Dy5C2Br9 (P21/c): theory against experiment

Volume. Measurements give 28.27 Å³/atom (293 K, diffraction). Calculations give 27.88 Å³/atom with r2SCAN+rVV10.